formula; symmetry; system; experiment; functional; remark; result
LaMnAl4; Pmma; -; -; PBE; -; "lattice constant a 7.801 Å; lattice constant b 4.111 Å; lattice constant c 7.060 Å"
GeBiSbTe4; R3m, #160; under biaxial strain of +2% in the (0001) plane, other dimensions fixed; -; rev-vdW-DF2; -; "mean distance to the nearest neighbour 3.037 Å; shortest distance from Sb to its first shell of neighbours 3.056 Å; longest distance from Sb to its first shell of neighbours 3.194 Å"
ordered Ga0.8Al0.2P0.2As0.8; R3m, #160; -; -; optB88-vdW; -; hole mass (harmonic mean over directions) 0.129 m_e
NiPd3Co3Fe7; P4mm, #99; -; -; MACE-MPA-0 (machine-learned potential); -; volume 12.7 Å³ per atom
MnTiBa2O6; P4/mmm, #123; -; -; PBE; not the ground state; "density 6.266 g/cm³; mean distance to the nearest neighbour 2.136 Å; lattice constant a 5.600 Å; lattice constant c 4.001 Å; mean distance from the Ti site to its 6 nearest neighbours 2.005 Å"
theta-TaN; P-6m2, #187; +3.6% strain applied along the [0001] axis; -; r2SCAN; -; "density of states within about 0.2 eV of the Fermi level 0.027 states/eV per atom; energy relative to the unstrained cell 33.26 meV/atom; uniaxial stress, positive in tension 26.95 GPa"
InTe; -; free-standing 2D crystal; -; PBEsol; -; electron affinity 3.81 eV
Sn4In2CuAg9; Cm, #8; [100] axis strained by +3%, remaining dimensions unchanged; -; PBEsol; -; "density of states within about 0.4 eV of the Fermi level 0.295 states/eV per atom; energy relative to the unstrained cell 4.965 meV/atom; uniaxial stress, positive in tension 2.637 GPa"
WSnSe4; P-3m1, #164; -; -; rev-vdW-DF2; -; volume 23.3 Å³ per atom
Mo3WTa3; R3m, #160; (0001) plane strained biaxially by -2.25%; -; PBEsol; -; "energy relative to the unstrained cell 18.87 meV/atom; mean in-plane stress, positive in tension -8.108 GPa"
YRbF4; R-3m, #166; -; -; PBE; doubtful: it includes the strain energy of another functional's geometry; formation energy -3.68 eV per atom
ordered PbHf0.5Ti0.5O3; P4mm, #99; (100) plane strained biaxially by +1.5%; -; PBEsol+U; -; electron effective mass 0.33 electron masses
AlS; I4/mcm, #140; at 2 GPa; -; PET-OMat-S (machine-learned potential); -; volume 19.9 Å³ per atom
ordered ScRuGe0.5Si0.5; Pmn21, #31; -; -; PBE; -; volume 16.6 Å³ per atom
CdZn3Se4; Cm; at 12 GPa; CdZn3Se4 (alloy, F-43m): band gap = 2.46 eV (film, 15 K, photoluminescence); PBE+D3(BJ); -; calculated smallest direct gap 1.341 eV
TiKSe2; R3m, #160; -; -; PET-OMat-S (machine-learned potential); -; formation energy -1.18 eV per atom
Mo2Zr2C3Si; P63mc, #186; -; -; PBEsol; -; bulk modulus 239 GPa
Al4CuRu; Cmmm, #65; (100) plane strained biaxially by -1.5%; -; r2SCAN; -; "lattice constant a 4.460 Å; lattice constant b 8.341 Å; lattice constant c 4.396 Å; density 5.534 g/cm³; mean distance to the nearest neighbour 2.563 Å; shortest distance from Al to its first shell of neighbours 2.547 Å"
W2NiBP2; C2/m; -; -; PBE; -; volume 13.2 Å³ per atom
ZnPbSeTe; R3m, #160; -; -; PBE; -; formation energy -0.38 eV per atom
W5HfN6; P-6m2, #187; -; -; PET-OMat-S (machine-learned potential); -; "elastic constant C44 160.7 GPa; Poisson's ratio (Hill average) 0.328; longitudinal speed of sound in a polycrystal 5.835 km/s; transverse speed of sound in a polycrystal 2.951 km/s; elastic Debye temperature 450.2 K"
ordered W0.5Mo0.5Se2; P-6m2, #187; (0001) plane strained biaxially by +1.2%; -; r²SCAN+rVV10; -; volume 21.1 Å³ per atom
TiNb3Co4; P4/mmm; +2% biaxial strain in the (001) plane, other dimensions held; -; PBE; -; "mean distance to the nearest neighbour 2.656 Å; shortest distance from Nb to its first shell of neighbours 2.682 Å; longest distance from Nb to its first shell of neighbours 3.121 Å"
Hf2Zr3CN4; I4mm; +2% uniaxial strain along [110], other dimensions held; -; revTPSS; -; density of states within about 0.2 eV of the Fermi level 0.308 states/eV per atom